Simulation summary

compound	symmetry	experiment	functional	anisotropic Eliashberg Tc (r2SCAN) [K]
BaCd2	Imma	-	anisotropic Eliashberg theory in r²SCAN	0.6
TlPb6S7	R-3	-	anisotropic Eliashberg theory in r²SCAN	6.4
Mg3GeN	Pm-3m	-	anisotropic Eliashberg theory in r²SCAN	3.2
Sr2GaSn	Amm2	-	anisotropic Eliashberg theory in r²SCAN	0.0
LiAu8	I4/mmm	-	anisotropic Eliashberg theory in r²SCAN	0.0
SrMg2Ga2	I4/mmm	-	anisotropic Eliashberg theory in r²SCAN	0.0
TlTiS2	P-3m1	-	anisotropic Eliashberg theory in r²SCAN	2.8
Hf3Ge2	P4/mbm	-	anisotropic Eliashberg theory in r²SCAN	1.0
Sc4PbCBi	I4mm	-	anisotropic Eliashberg theory in r²SCAN	0.0
ThBiPo	P4/nmm	-	anisotropic Eliashberg theory in r²SCAN	0.0
CuSe2	Pa-3	superconducting temperature = 2.4 K (by resistivity and specific heat, on a single crystal)	anisotropic Eliashberg theory in r²SCAN	2.1
RhH2	Fm-3m	-	anisotropic Eliashberg theory in r²SCAN	0.4
ScZrTc4	P63mc	-	anisotropic Eliashberg theory in r²SCAN	14.5
TiTaRu2	Fm-3m	-	anisotropic Eliashberg theory in r²SCAN	7.6
SrRhH3	Pm-3m	-	anisotropic Eliashberg theory in r²SCAN	0.0
Hf3Ru2Pd	P-3m1	-	anisotropic Eliashberg theory in r²SCAN	1.1
Th2ReTc2Al	Cmcm	-	anisotropic Eliashberg theory in r²SCAN	4.4
rock salt TbS	-	-	anisotropic Eliashberg theory in r²SCAN	3.7
Rb2Au3Te3	P-62m	-	anisotropic Eliashberg theory in r²SCAN	0.0
CaCuSi	P-6m2	-	anisotropic Eliashberg theory in r²SCAN	0.1
ordered BaAlGe0.5Si0.5	P-6m2	-	anisotropic Eliashberg theory in r²SCAN	8.6
cubic perovskite BaNbO3	-	-	anisotropic Eliashberg theory in r²SCAN	0.0
BaTaO3	Pm-3m	-	anisotropic Eliashberg theory in r²SCAN	0.0
LaRhIn	P-62m	-	anisotropic Eliashberg theory in r²SCAN	3.4